| Crystal | Symmetry | Functional | Atomic volume [Å3/atom] | measured |
|---|---|---|---|---|
| cubic Ga15InN16 | Im-3m, No. 229 | r2SCANh | 9.5 | - |
| orthorhombic lithium aluminum disulfide (LiAlS2) | Pna2_1, No. 33 | r2SCAN+rVV10 | 19.6 | - |
| NdPd2Si | Pnma | r2SCAN | 18.5 | - |
| zircon-type holmium orthovanadate | - | r2SCAN | 13.1 | volume 12.98 Å³/atom (diffraction) |
| NaFe47Ge16 | I4/mmm | r2SCAN | 12.4 | - |
| BiZn24Ga23O24N24 | Cm | r2SCAN | 11.8 | - |
| SmTh3N4 | Pm-3m | r2SCAN | 17.0 | - |
| antifluorite potassium telluride | - | r2SCAN | 45.6 | volume 45.15 Å³/atom (diffraction) |
| trigonal Nb2CH2 | P-3m1, No. 164 | r2SCAN | 9.3 | - |
| monoclinic Cd11Hg12CuO24 | C2/m, No. 12 | r2SCAN | 15.5 | - |
| orthorhombic Sn3In3Sm2 | Pmmm, No. 47 | r2SCAN+rVV10 | 25.4 | - |
| PdSn2 | Pnnm | r2SCAN | 22.7 | PdSn2 (I41/acd): volume 21.37 Å³/atom (diffraction) |
| tetragonal NbTaO4 | I4_1, No. 80 | r2SCAN | 11.8 | - |
| orthorhombic CdNi2La2 | Cmmm, No. 65 | r2SCAN | 23.0 | - |
| monoclinic Al2Te5 | C2/m, No. 12 | r2SCAN+rVV10 | 32.6 | - |
| tetragonal Zn2SiTe4 | I-4, No. 82 | HSE06 | 29.8 | - |